Relaxed structures from a DFT study of Pd on Zr's site in Pb2ZrTiO6 (R3m)

They can include metastable forms and reference structures, such as a clean host or a free molecule. Learned potentials proposed many of the starting structures, and made any amorphous part.

A periodic cell (36 O, 12 Pb, 1 Pd, 6 Ti and 5 Zr atoms, charge +3, net moment 1 μB), relaxed in DD-RSH-CAM with forces of up to 0.16 eV/Å left:
60
Lattice="5.7339 -6.621 -4.7477 -2.867 8.2762 -4.7477 5.7339 6.621 4.7477" pbc="T T T"
O 4.526 2.157 -7.758
Ti 2.772 1.622 -6.232
O 4.207 0.622 -5.425
O 3.089 3.265 -5.423
O 5.914 -1.734 -5.338
O 7.051 5.671 -5.286
O 4.271 5.812 -5.316
O 1.311 5.651 -5.209
Pb 2.895 -1.552 -4.766
Pb 0.084 3.262 -4.755
Pb 5.718 3.4 -4.843
Zr 5.685 -0.083 -3.864
Zr 2.947 4.959 -3.872
Zr 8.686 4.999 -3.904
O 1.794 3.459 -2.966
O 1.479 9.23 -3.027
O 4.311 -1.141 -2.897
O 1.767 -0.2 -2.917
O 5.014 1.629 -2.894
O -1.196 4.22 -2.867
O 4.541 4.32 -2.854
O 8.375 6.699 -2.888
O 7.298 9.157 -2.879
O 7.265 -0.813 -2.821
O 7.162 3.898 -2.807
O 2.557 6.667 -2.81
O 4.231 8.937 -2.814
Pb 6.004 -3.365 -2.489
Pb 5.839 6.682 -2.524
Pb 2.532 11.392 -2.501
Pb 8.587 1.703 -2.42
Pb 0.128 7.041 -2.361
Pb 2.878 1.635 -2.277
Ti 2.941 -1.806 -1.462
Ti -0.135 3.292 -1.489
Ti 5.806 3.46 -1.509
Ti 8.607 -1.532 -1.42
Ti 2.971 8.251 -1.421
O 3.136 0.086 -0.667
O 1.38 2.205 -0.64
O 6.991 2.347 -0.564
O 4.043 2.626 -0.61
O 1.319 7.611 -0.559
O 7.082 7.608 -0.581
O 2.919 9.916 -0.568
O 8.674 -0.014 -0.486
O 9.931 2.615 -0.548
O 5.85 4.949 -0.48
O 4.232 7.4 -0.505
O 4.266 12.613 -0.508
Pb 0.059 -0.026 -0.075
Pb 5.642 0.087 -0.066
Pb 2.809 4.804 -0.022
Pd 2.862 1.61 0.653
Zr 5.661 6.648 0.934
Zr 8.555 1.701 0.959
O 2.687 3.216 1.753
O 8.348 3.46 1.933
O 5.405 8.378 1.896
O 4.266 5.624 1.965

A periodic cell (36 O, 12 Pb, 1 Pd, 6 Ti and 5 Zr atoms, charge +2), relaxed in DD-RSH-CAM with forces of up to 0.10 eV/Å left:
60
Lattice="5.7339 -6.621 -4.7477 -2.867 8.2762 -4.7477 5.7339 6.621 4.7477" pbc="T T T"
O 4.371 2.64 -7.73
Ti 2.752 1.633 -6.136
O 4.3 0.904 -5.359
O 7.135 5.727 -5.356
O 2.814 3.299 -5.268
O 4.335 5.743 -5.33
O 1.427 5.9 -5.302
O 5.649 -1.697 -5.247
Pb 5.651 3.349 -4.768
Pb 2.962 -1.598 -4.733
Pb 5.914 -6.316 -4.602
Zr 5.814 0.014 -3.855
Zr 2.796 4.977 -3.867
Zr 8.598 5.049 -3.896
O 1.384 9.081 -3.074
O 8.697 6.841 -2.969
O 3.013 -3.182 -2.87
O 7.255 -1.012 -2.865
O 4.211 -0.699 -2.868
O 5.774 1.803 -2.909
O 4.367 4.183 -2.884
O 2.934 6.779 -2.866
O 7.342 9.115 -2.876
O 1.281 4.116 -2.849
O 7.061 4.218 -2.831
O 4.096 9.233 -2.842
Pb 2.91 1.504 -2.481
Pb 5.664 6.296 -2.459
Pb -0.037 6.998 -2.495
Pb 5.791 -3.279 -2.395
Pb 8.833 1.843 -2.448
Pb 2.457 11.163 -2.369
Ti 2.779 -1.821 -1.542
Ti 5.804 3.233 -1.499
Ti 0.066 3.405 -1.459
Ti 8.591 -1.519 -1.406
Ti 2.955 8.126 -1.436
O 4.347 2.32 -0.658
O 10.109 2.368 -0.561
O 7.211 2.521 -0.557
O 5.64 4.91 -0.551
O 1.439 7.423 -0.621
O 2.741 9.889 -0.589
O 4.344 12.281 -0.581
O 2.523 0.049 -0.54
O 1.443 2.541 -0.52
O 4.274 7.434 -0.489
O 7.217 7.388 -0.508
O 8.543 -0.047 -0.426
Pb 5.701 0.022 -0.043
Pb 2.934 4.88 0.005
Pb 5.699 9.873 0.07
Pd 2.892 1.662 0.615
Zr 8.588 1.66 0.917
Zr 5.732 6.51 0.965
O 3.207 3.228 1.683
O 4.174 5.728 1.945
O 7.284 5.686 1.879
O 5.727 8.306 1.87
O 4.272 10.595 1.88

A periodic cell (36 O, 12 Pb, 1 Pd, 6 Ti and 5 Zr atoms, charge +1, net moment 1 μB), relaxed in DD-RSH-CAM with forces of up to 0.14 eV/Å left:
60
Lattice="5.7339 -6.621 -4.7477 -2.867 8.2762 -4.7477 5.7339 6.621 4.7477" pbc="T T T"
O 4.405 2.467 -7.795
Pb 2.941 4.915 -7.131
Ti 2.723 1.613 -6.171
O 4.307 0.904 -5.363
O 7.14 5.726 -5.364
O 2.888 3.325 -5.3
O 1.478 5.849 -5.329
O 4.337 5.786 -5.33
O 5.705 -1.707 -5.245
Pb 2.993 -1.651 -4.713
Pb 5.604 3.33 -4.749
Zr 5.836 0.009 -3.889
Zr 2.776 4.973 -3.865
Zr 8.598 5.053 -3.881
O 1.408 9.159 -3.063
O 7.286 -0.95 -2.857
O 4.244 -0.733 -2.92
O 5.722 1.795 -2.895
O 1.288 4.08 -2.864
O 4.388 4.222 -2.896
O 2.905 6.781 -2.876
O 4.114 9.182 -2.852
O 7.063 4.184 -2.835
O 8.608 6.774 -2.85
O 7.314 9.137 -2.821
Pb 2.969 1.442 -2.498
Pb 5.683 6.293 -2.468
Pb -0.106 7.036 -2.506
Pb 8.815 1.881 -2.43
Pb 2.336 11.169 -2.379
Ti 2.812 -1.761 -1.484
Ti 5.799 3.241 -1.483
Ti 2.971 8.125 -1.458
Ti 8.564 -1.499 -1.423
Ti 0.059 3.376 -1.447
O 2.849 0.037 -0.612
O 4.325 2.442 -0.614
O 1.412 2.461 -0.554
O 10.032 2.475 -0.55
O 5.673 4.944 -0.558
O 1.445 7.468 -0.623
O 2.789 9.922 -0.615
O 7.17 2.505 -0.547
O 4.271 7.419 -0.501
O 7.194 7.451 -0.466
O 4.391 12.42 -0.454
O 8.584 -0.021 -0.449
Pb 5.687 0.027 -0.047
Pb 0.102 0.177 -0.011
Pb 2.948 4.846 0.011
Pb 5.69 9.876 0.079
Pd 2.883 1.641 0.596
Zr 8.595 1.665 0.965
Zr 5.74 6.509 0.963
O 3.056 3.213 1.712
O 8.695 3.454 1.907
O 4.197 5.661 1.915
O 7.3 5.755 1.921
O 5.646 8.308 1.877
O 4.274 10.613 1.878

A periodic cell (36 O, 12 Pb, 1 Pd, 6 Ti and 5 Zr atoms), relaxed in DD-RSH-CAM with forces of up to 0.17 eV/Å left:
60
Lattice="5.7339 -6.621 -4.7477 -2.867 8.2762 -4.7477 5.7339 6.621 4.7477" pbc="T T T"
O 4.37 2.49 -7.77
Pb 3.152 4.84 -7.192
Ti 2.747 1.597 -6.158
O 4.303 0.885 -5.342
O 2.9 3.306 -5.305
O 4.343 5.77 -5.317
O 7.121 5.756 -5.3
O 1.44 5.852 -5.275
O 5.704 -1.705 -5.242
Pb 2.968 -1.667 -4.701
Pb 5.703 3.354 -4.746
Pb 2.771 8.275 -4.743
Zr 5.811 0.003 -3.867
Zr 2.801 4.959 -3.86
Zr 8.604 5.044 -3.89
O 1.394 9.118 -3.028
O 4.21 -0.747 -2.9
O 5.72 1.782 -2.866
O 1.305 4.081 -2.854
O 4.41 4.209 -2.869
O 2.895 6.756 -2.871
O 8.616 6.766 -2.85
O 7.264 -0.935 -2.845
O 7.098 4.13 -2.843
O 4.169 9.107 -2.827
O 7.312 9.109 -2.829
Pb 2.91 1.416 -2.471
Pb -0.037 7.02 -2.488
Pb 2.525 11.357 -2.479
Pb 8.709 1.893 -2.392
Pb 5.637 6.364 -2.436
Ti 2.86 -1.768 -1.475
Ti 5.758 3.259 -1.482
Ti 0.03 3.369 -1.455
Ti 8.595 -1.52 -1.394
Ti 2.966 8.217 -1.416
O 2.878 0.032 -0.594
O 4.321 2.492 -0.556
O 5.702 4.961 -0.557
O 1.425 7.487 -0.601
O 2.824 9.904 -0.568
O 8.599 -0.012 -0.455
O 1.402 2.478 -0.534
O 7.17 2.512 -0.543
O 10.023 2.483 -0.545
O 4.286 7.447 -0.501
O 7.191 7.451 -0.466
O 4.376 12.42 -0.474
Pb 0.093 0.131 0.018
Pb 2.88 4.817 0.04
Pb 5.692 9.894 0.087
Pd 2.872 1.654 0.637
Zr 8.603 1.652 0.976
Zr 5.717 6.534 0.967
O 2.888 3.241 1.749
O 8.646 3.443 1.91
O 4.195 5.651 1.927
O 7.279 5.785 1.919
O 5.687 8.323 1.889
O 4.294 10.617 1.892

A periodic cell (36 O, 12 Pb, 1 Pd, 6 Ti and 5 Zr atoms, charge -1, net moment 1 μB), relaxed in DD-RSH-CAM with forces of up to 0.15 eV/Å left:
60
Lattice="5.7339 -6.621 -4.7477 -2.867 8.2762 -4.7477 5.7339 6.621 4.7477" pbc="T T T"
O 4.036 2.412 -7.559
Pb 3.071 4.891 -7.149
Ti 2.935 1.666 -6.209
O 5.741 -1.703 -5.287
O 4.272 0.831 -5.292
O 2.791 3.302 -5.277
O 7.113 5.744 -5.336
O 1.425 5.828 -5.288
O 4.303 5.757 -5.336
Pb 5.724 -6.499 -4.693
Pb 2.932 -1.601 -4.685
Pb 0.149 3.244 -4.703
Pb 5.817 3.327 -4.733
Zr 5.803 -0.01 -3.873
Zr 8.676 4.983 -3.923
Zr 2.904 4.983 -3.842
O 1.357 9.07 -2.984
O 7.274 -0.969 -2.87
O 4.242 -0.804 -2.884
O 5.789 1.746 -2.92
O 1.339 4.093 -2.871
O 4.411 4.108 -2.885
O 7.124 4.072 -2.911
O 8.46 6.674 -2.851
O 2.754 6.753 -2.861
O 7.114 9.003 -2.863
O 4.122 9.071 -2.865
Pb 0.185 6.9 -2.483
Pb 2.436 11.381 -2.51
Pb 2.956 1.527 -2.388
Pb 8.686 1.874 -2.409
Pb 6.011 6.665 -2.442
Ti 2.85 -1.748 -1.467
Ti 0.028 3.348 -1.469
Ti 5.772 3.349 -1.52
Ti 2.987 8.226 -1.451
Ti 8.59 -1.552 -1.44
O 4.419 2.471 -0.652
O 2.88 0 -0.581
O 10.057 2.447 -0.554
O 1.407 2.479 -0.554
O 7.219 2.508 -0.602
O 5.769 4.952 -0.568
O 7.143 7.44 -0.551
O 1.423 7.462 -0.611
O 2.779 9.904 -0.594
O 8.598 -0.036 -0.519
O 4.277 7.471 -0.513
O 4.358 12.433 -0.483
Pb 5.559 0.071 -0.013
Pb 2.877 4.801 0.041
Pd 2.792 1.614 0.69
Zr 8.529 1.695 0.92
Zr 5.751 6.562 0.921
O 2.894 3.261 1.781
O 8.633 3.437 1.904
O 4.216 5.645 1.895
O 7.295 5.774 1.888
O 5.749 8.334 1.869
O 4.326 10.61 1.901

A periodic cell (36 O, 12 Pb, 1 Pd, 6 Ti and 5 Zr atoms, charge -2, net moment 2 μB), relaxed in DD-RSH-CAM with forces of up to 0.13 eV/Å left:
60
Lattice="5.7339 -6.621 -4.7477 -2.867 8.2762 -4.7477 5.7339 6.621 4.7477" pbc="T T T"
Pb 2.879 1.744 -9.422
O 4.091 2.373 -7.551
Pb 2.89 4.963 -7.117
Ti 2.937 1.674 -6.235
O 1.452 5.768 -5.355
O 5.718 -1.644 -5.346
O 4.283 0.838 -5.298
O 2.809 3.308 -5.311
O 4.293 5.787 -5.323
O 7.151 5.806 -5.308
Pb 2.919 -1.649 -4.707
Pb 0.058 3.277 -4.731
Pb 5.767 3.312 -4.696
Zr 5.766 -0.011 -3.872
Zr 2.873 4.97 -3.851
Zr 8.639 4.98 -3.895
O 4.26 -0.907 -2.919
O 7.252 -0.909 -2.877
O 5.756 1.75 -2.909
O 1.313 4.106 -2.91
O 4.384 4.076 -2.895
O 7.084 4.091 -2.916
O 2.788 6.705 -2.868
O 8.504 6.689 -2.859
O 4.207 9.024 -2.871
O 7.168 9.017 -2.896
O 1.569 9.021 -2.822
Pb 2.487 11.402 -2.476
Pb 8.711 1.674 -2.398
Pb 5.896 6.705 -2.404
Pb 0.131 6.861 -2.427
Pb 2.877 1.613 -2.273
Ti 2.819 -1.726 -1.499
Ti 8.587 -1.65 -1.474
Ti 5.767 3.33 -1.509
Ti -0.003 3.369 -1.509
Ti 2.914 8.266 -1.487
O 2.926 -0.084 -0.631
O 8.613 0.014 -0.594
O 1.365 2.518 -0.644
O 4.394 2.489 -0.609
O 7.183 2.491 -0.599
O 10.032 2.479 -0.597
O 5.751 4.953 -0.577
O 1.437 7.441 -0.58
O 7.141 7.448 -0.584
O 4.301 7.454 -0.574
O 2.826 9.917 -0.579
O 4.344 12.409 -0.523
Pb 5.543 0.062 0.03
Pb 2.887 4.872 0.076
Pd 2.813 1.655 0.81
Zr 8.545 1.655 0.868
Zr 5.762 6.597 0.876
O 8.634 3.405 1.842
O 5.72 8.362 1.832
O 4.347 10.652 1.849
O 2.979 3.497 1.937
O 7.291 5.749 1.863
O 4.22 5.79 1.872

A periodic cell (36 O, 12 Pb, 1 Pd, 6 Ti and 5 Zr atoms, charge -3, net moment 1 μB), relaxed in DD-RSH-CAM with forces of up to 0.15 eV/Å left:
60
Lattice="5.7339 -6.621 -4.7477 -2.867 8.2762 -4.7477 5.7339 6.621 4.7477" pbc="T T T"
O 3.711 2.692 -7.575
Ti 2.836 1.703 -6.199
O 5.655 -1.609 -5.411
O 4.324 5.735 -5.358
O 1.471 5.775 -5.397
O 4.259 0.867 -5.344
O 7.154 5.852 -5.281
O 2.733 3.275 -5.227
Pb 0.017 3.316 -4.793
Pb 5.747 -6.483 -4.683
Pb 2.906 -1.585 -4.731
Pb 5.71 3.332 -4.676
Zr 5.806 0.006 -3.925
Zr 2.857 5.022 -3.881
Zr 8.58 4.994 -3.922
O 4.284 -0.903 -2.99
O 7.222 -0.943 -2.9
O 5.783 1.742 -2.932
O 4.366 4.116 -2.906
O 7.082 4.119 -2.899
O 1.264 4.218 -2.939
O 2.795 6.748 -2.894
O 8.718 6.721 -2.904
O 7.068 8.869 -2.938
O 1.938 9.248 -2.919
Pd -0.049 9.368 -2.892
O 4.379 8.97 -2.792
Pb -0.103 6.488 -2.466
Pb 5.703 6.904 -2.491
Pb 5.79 -3.23 -2.446
Pb 8.689 1.529 -2.448
Pb 2.877 1.614 -2.188
Ti -0.041 3.317 -1.572
Ti 2.825 -1.732 -1.539
Ti 8.617 -1.663 -1.518
Ti 5.801 3.391 -1.514
Ti 2.876 8.253 -1.502
O 3.036 -0.108 -0.677
O 4.403 2.531 -0.694
O 1.386 2.644 -0.702
O 8.566 0.036 -0.635
O 10.06 2.444 -0.61
O 7.165 2.503 -0.587
O 7.108 7.436 -0.615
O 1.427 7.498 -0.618
O 4.308 7.466 -0.573
O 2.853 9.943 -0.571
O 5.719 4.927 -0.498
O 4.39 12.408 -0.532
Pb 5.389 0.142 -0.148
Pb 2.886 4.476 -0.045
Zr 8.519 1.66 0.826
Zr 5.719 6.588 0.856
O 8.65 3.409 1.812
O 7.292 5.776 1.848
O 5.696 8.418 1.805
O 4.358 10.755 1.835
O 3.077 3.511 1.946
O 4.219 5.892 1.943
Pb 5.454 3.148 2.212

A periodic cell (36 O, 12 Pb, 1 Pd, 6 Ti and 5 Zr atoms, charge -4), relaxed in DD-RSH-CAM with forces of up to 0.14 eV/Å left:
60
Lattice="5.7339 -6.621 -4.7477 -2.867 8.2762 -4.7477 5.7339 6.621 4.7477" pbc="T T T"
O 3.04 0.117 -7.65
O 3.598 2.798 -7.57
Ti 2.794 1.726 -6.225
O 4.331 5.699 -5.352
O 1.478 5.783 -5.395
O 5.674 -1.734 -5.279
O 4.255 0.816 -5.334
O 7.142 5.823 -5.256
O 2.697 3.211 -5.163
Pb 2.955 -1.55 -4.763
Pb 0.036 3.272 -4.766
Pb 5.732 3.38 -4.753
Zr 5.837 0.038 -3.932
Zr 2.849 5.024 -3.873
Zr 8.612 5.023 -3.915
O 4.29 -0.883 -2.992
O 5.803 1.767 -2.918
O 1.292 4.14 -2.907
O 4.339 4.115 -2.902
O 7.081 4.201 -2.857
O 2.829 6.749 -2.871
O 1.826 9.214 -2.884
O 7.2 -0.916 -2.845
O 6.987 8.851 -2.792
O 4.282 9.062 -2.797
Pd -0.165 9.404 -2.829
Pb 5.764 -3.088 -2.489
Pb -0.172 6.798 -2.519
Pb 5.735 6.837 -2.483
Pb 2.596 11.352 -2.511
Pb 8.784 1.511 -2.439
Pb 2.889 1.641 -2.287
Ti 2.82 -1.77 -1.577
Ti -0.027 3.399 -1.576
Ti 5.843 3.364 -1.554
Ti 8.624 -1.655 -1.503
Ti 2.885 8.234 -1.526
O 2.973 -0.131 -0.766
O 1.379 2.53 -0.735
O 4.404 2.502 -0.711
O 8.542 0.024 -0.587
O 10.119 2.336 -0.609
O 7.159 2.528 -0.564
O 7.141 7.321 -0.622
O 1.442 7.478 -0.599
O 4.335 7.488 -0.599
O 2.798 9.943 -0.562
O 5.627 4.906 -0.515
O 4.397 12.365 -0.544
Pb 5.294 0.227 -0.152
Pb 0.247 0.368 -0.074
Pb 2.942 4.4 -0.084
Zr 8.539 1.611 0.847
Zr 5.724 6.545 0.845
O 8.73 3.401 1.79
O 7.276 5.691 1.816
O 5.738 8.356 1.76
O 3.115 3.589 1.943
O 4.322 10.633 1.859
O 4.215 5.952 1.987

A periodic cell (36 O, 12 Pb, 1 Pd, 6 Ti and 5 Zr atoms, charge +2), relaxed in DD-RSH-CAM with forces of up to 0.10 eV/Å left:
60
Lattice="5.7339 -6.621 -4.7477 -2.867 8.2762 -4.7477 5.7339 6.621 4.7477" pbc="T T T"
O 4.365 2.512 -7.8
Pb 2.912 4.919 -7.141
Ti 2.702 1.632 -6.177
O 7.283 5.674 -5.514
O 4.31 0.931 -5.367
O 2.855 3.328 -5.272
O 4.423 5.728 -5.317
O 1.524 5.915 -5.322
O 5.644 -1.726 -5.213
Pb 5.524 3.316 -4.756
Pb 3.018 -1.603 -4.748
Zr 5.84 -0.01 -3.869
Zr 2.779 4.999 -3.856
Zr 8.614 5.033 -3.861
O 1.344 9.081 -3.036
O 3.071 -3.134 -2.861
O 4.222 -0.676 -2.901
O 5.755 1.799 -2.906
O 4.352 4.198 -2.875
O 3.007 6.849 -2.902
O 8.631 6.775 -2.867
O 3.9 9.637 -2.86
O 7.256 -0.989 -2.8
O 1.277 4.142 -2.842
O 7.028 4.25 -2.848
O 7.255 9.129 -2.797
Pb 2.966 1.458 -2.498
Pb 8.835 1.851 -2.468
Pb 5.693 6.292 -2.464
Pb -0.188 7.024 -2.53
Pb 2.295 10.948 -2.272
Ti 2.801 -1.762 -1.502
Ti 5.822 3.24 -1.501
Ti 0.078 3.39 -1.453
Ti 8.548 -1.487 -1.444
Ti 2.917 8.057 -1.395
O 2.802 0.027 -0.592
O 4.378 2.378 -0.6
O 1.444 2.501 -0.557
O 7.233 2.554 -0.613
O 1.477 7.342 -0.6
O 10.045 2.428 -0.536
O 5.627 4.93 -0.539
O 4.302 7.436 -0.514
O 7.209 7.428 -0.466
O 2.726 9.816 -0.514
O 4.428 12.319 -0.489
O 8.554 -0.059 -0.391
Pb 5.589 0 -0.126
Pb 0.088 0.198 -0.028
Pb 3.036 4.822 -0.019
Pb 5.711 9.876 0.073
Pd 2.882 1.636 0.596
Zr 8.628 1.742 0.898
Zr 5.75 6.508 0.977
O 3.222 3.203 1.69
O 4.16 5.741 1.905
O 7.279 5.706 1.939
O 5.685 8.32 1.884
O 4.268 10.6 1.9

A periodic cell (36 O, 12 Pb, 1 Pd, 6 Ti and 5 Zr atoms, charge +4), relaxed in DD-RSH-CAM with forces of up to 0.12 eV/Å left:
60
Lattice="5.7339 -6.621 -4.7477 -2.867 8.2762 -4.7477 5.7339 6.621 4.7477" pbc="T T T"
Ti 2.742 1.653 -6.306
O 4.414 0.582 -5.615
O 3.135 3.261 -5.42
O 1.325 5.568 -5.348
O 7.048 5.666 -5.273
O 4.264 5.849 -5.278
O 6.001 -1.815 -5.246
Pb 2.874 -1.607 -4.778
Pb 5.707 3.479 -4.767
Pb 0.067 3.234 -4.747
Zr 5.708 -0.108 -3.881
Zr 2.875 4.88 -3.928
Zr 8.72 5.04 -3.87
O -1.19 8.71 -3.099
O 4.952 1.598 -2.96
O 1.777 3.397 -2.987
O 1.41 9.121 -2.957
O 4.314 -1.147 -2.931
O 1.756 -0.237 -2.882
O 2.103 6.487 -2.865
O 8.347 6.74 -2.897
O 7.285 -0.797 -2.792
O 7.146 3.933 -2.775
O -1.17 4.258 -2.813
O 4.499 4.361 -2.843
O 4.194 8.876 -2.821
O 7.284 9.196 -2.82
Pb 5.973 -3.343 -2.514
Pb 5.845 6.633 -2.527
Pb 8.579 1.746 -2.419
Pb 2.878 1.599 -2.299
Pb 0.256 7.308 -2.297
Ti 2.94 -1.818 -1.508
Ti -0.138 3.304 -1.481
Ti 5.775 3.47 -1.471
Ti 8.562 -1.497 -1.391
Ti 3.036 8.382 -1.334
O 3.172 0.065 -0.676
O 1.438 2.171 -0.658
O 6.968 2.331 -0.564
O 4.097 2.61 -0.619
O 7.173 7.601 -0.553
O 8.655 0.005 -0.456
O 9.918 2.632 -0.521
O 4.285 7.405 -0.516
O 1.415 7.645 -0.5
O 3.02 9.935 -0.463
O 4.284 12.652 -0.467
O 5.86 4.944 -0.446
Pb 0.117 -0.041 -0.155
Pb 5.651 0.132 -0.122
Pb 2.775 4.792 -0.063
Pd 2.874 1.596 0.631
Zr 8.533 1.692 0.967
Zr 5.665 6.648 0.952
O 2.721 3.2 1.741
O 8.29 3.483 1.879
O 5.383 8.369 1.923
O 4.31 5.582 2.001
Pb 5.261 3.269 2.227

A periodic cell (36 O, 12 Pb, 1 Pd, 6 Ti and 5 Zr atoms, charge +5, atomic moments summing to 0.9 μB), relaxed in r2SCAN with forces of up to 0.18 eV/Å left:
60
Lattice="5.7339 -6.621 -4.7477 -2.867 8.2762 -4.7477 5.7339 6.621 4.7477" pbc="T T T"
O 3.932 3.022 -7.773
O 3.038 0.181 -7.602
Pb 3.336 5.012 -6.974
Ti 2.755 1.6 -6.27
O 1.867 6.185 -5.516
O 4.357 1.068 -5.372
O 2.648 3.459 -5.432
O 7.301 5.922 -5.374
O 5.571 -1.681 -5.295
O 4.551 5.534 -5.202
O -1.125 5.619 -5.125
Pb 5.837 3.213 -4.982
Pb 2.329 8.187 -4.57
Zr 8.657 5.055 -3.993
Zr 5.717 0.022 -3.888
Zr 2.87 4.876 -3.819
O 3.9 9.104 -3.133
O 1.181 4.174 -2.964
O 3.96 -0.509 -2.919
O 6.979 4.285 -2.879
O 2.757 6.737 -2.901
O 3.092 -3.17 -2.826
O 5.82 1.746 -2.823
O 7.013 8.85 -2.815
O 1.141 9.052 -2.761
O 6.904 -1.243 -2.732
O 4.135 3.812 -2.681
Pb 8.752 1.716 -2.556
Pb 5.751 6.713 -2.598
Pb -0.103 6.675 -2.528
Pb 3.083 1.627 -2.399
Ti 2.737 -1.728 -1.636
Ti -0.081 3.363 -1.61
Ti 5.927 3.385 -1.629
Ti 8.702 -1.556 -1.447
Ti 2.876 8.219 -1.42
O 1.624 2.495 -0.751
O 7.31 2.69 -0.582
O 4.352 7.519 -0.64
O 2.79 9.921 -0.574
O 8.542 -0.015 -0.539
O 10.148 2.357 -0.49
O 5.519 4.867 -0.501
O 7.244 7.353 -0.485
O 4.449 1.975 -0.396
O 1.513 7.376 -0.446
O 2.88 -0.092 -0.331
Pb -0.016 0.243 -0.199
Pb 2.862 4.89 -0.178
Pb 8.695 4.932 -0.213
Pb 5.738 9.858 -0.156
Pd 2.76 1.657 0.707
Zr 8.56 1.681 0.841
Zr 5.713 6.533 0.882
O 2.847 3.343 1.694
O 3.981 5.825 1.807
O 5.632 8.327 1.852
Pb 5.41 3.077 2.038
O 4.189 10.602 2.019
O 7.058 5.61 2.096

A periodic cell (36 O, 12 Pb, 6 Ti and 6 Zr atoms), relaxed in DD-RSH-CAM with forces of up to 0.11 eV/Å left:
60
Lattice="5.7339 -6.621 -4.7477 -2.867 8.2762 -4.7477 5.7339 6.621 4.7477" pbc="T T T"
O 4.188 2.42 -7.628
Ti 2.91 1.668 -6.233
O 5.734 -1.666 -5.341
O 4.284 0.835 -5.325
O 2.835 3.305 -5.334
O 1.422 5.797 -5.335
O 4.302 5.79 -5.328
O 7.151 5.794 -5.331
Pb 2.902 -1.64 -4.723
Pb 0.05 3.283 -4.731
Pb 5.762 3.316 -4.715
Pb 2.83 8.282 -4.738
Zr 5.759 0.008 -3.857
Zr 2.89 4.966 -3.855
Zr 8.623 4.958 -3.859
O 4.237 -0.888 -2.898
O 7.249 -0.903 -2.883
O 5.735 1.749 -2.885
O 1.339 4.094 -2.889
O 4.371 4.07 -2.878
O 7.079 4.093 -2.884
O 2.81 6.717 -2.883
O 8.545 6.71 -2.883
O 4.199 9.046 -2.879
O 7.205 9.025 -2.892
O 1.493 9.057 -2.891
Pb 5.704 -3.258 -2.381
Pb 2.898 1.655 -2.386
Pb 8.671 1.678 -2.394
Pb 0.089 6.64 -2.396
Pb 5.865 6.675 -2.412
Ti 2.842 -1.669 -1.485
Ti 8.593 -1.649 -1.485
Ti 0.012 3.323 -1.492
Ti 5.747 3.321 -1.483
Ti 2.9 8.268 -1.488
O 2.874 -0.004 -0.587
O 8.604 -0.009 -0.587
O 1.426 2.484 -0.587
O 4.31 2.478 -0.576
O 7.158 2.489 -0.58
O 10.042 2.477 -0.581
O 5.734 4.952 -0.574
O 1.435 7.445 -0.589
O 4.278 7.46 -0.571
O 7.162 7.451 -0.587
O 2.843 9.927 -0.591
O 4.307 12.419 -0.568
Pb 11.434 0.019 0.014
Pb 2.899 4.966 0.02
Zr 2.847 1.654 0.88
Zr 8.577 1.662 0.881
Zr 5.753 6.609 0.883
O 2.887 3.403 1.863
O 8.608 3.409 1.872
O 4.218 5.747 1.864
O 7.263 5.742 1.872
O 5.725 8.365 1.856
O 4.369 10.681 1.876
Pb 5.668 3.29 2.353

A periodic cell (36 O, 12 Pb, 1 Pd, 6 Ti and 5 Zr atoms, charge -2, net moment 2 μB), relaxed in DD-RSH-CAM with forces of up to 0.12 eV/Å left:
60
Lattice="5.7339 -6.621 -4.7477 -2.867 8.2762 -4.7477 5.7339 6.621 4.7477" pbc="T T T"
O 4.105 2.39 -7.547
Ti 2.9 1.696 -6.236
O 5.724 -1.625 -5.368
O 4.278 0.815 -5.309
O 2.853 3.3 -5.298
O 1.433 5.758 -5.343
O 4.302 5.787 -5.32
O 7.15 5.787 -5.315
Pb 2.846 -1.622 -4.711
Pb 0.022 3.326 -4.742
Pb 5.726 3.316 -4.7
Pb -2.756 8.314 -4.672
Pb 2.763 8.343 -4.686
Zr 5.73 -0.013 -3.858
Zr 2.859 4.981 -3.861
Zr 8.619 4.972 -3.894
O 4.227 -0.903 -2.909
O 7.217 -0.906 -2.871
O 5.735 1.747 -2.899
O 1.322 4.114 -2.909
O 4.385 4.099 -2.899
O 7.091 4.068 -2.91
O 2.814 6.718 -2.875
O 8.575 6.69 -2.882
O 4.261 9.014 -2.889
O 7.2 9.018 -2.872
O 1.655 9.104 -2.819
Pb 2.579 11.375 -2.472
Pb 5.942 -3.317 -2.405
Pb 8.619 1.672 -2.388
Pb -0.005 6.706 -2.384
Pb 5.786 6.724 -2.385
Pb 2.86 1.611 -2.28
Ti 2.86 -1.733 -1.496
Ti 8.625 -1.635 -1.484
Ti -0.024 3.335 -1.515
Ti 5.753 3.337 -1.504
Ti 2.853 8.257 -1.481
O 2.874 -0.083 -0.637
O 8.601 0.014 -0.602
O 1.365 2.542 -0.624
O 4.365 2.531 -0.61
O 7.166 2.488 -0.597
O 10.024 2.498 -0.599
O 5.746 4.967 -0.582
O 4.303 7.449 -0.593
O 7.146 7.445 -0.589
O 1.423 7.46 -0.578
O 2.873 9.914 -0.569
O 4.34 12.4 -0.532
Pb 2.869 4.82 0.055
Pd 2.846 1.629 0.818
Zr 8.603 1.662 0.881
Zr 5.728 6.62 0.886
O 8.587 3.409 1.842
O 7.259 5.768 1.84
O 5.712 8.382 1.85
O 2.891 3.491 1.929
O 4.198 5.775 1.879
O 4.369 10.697 1.852
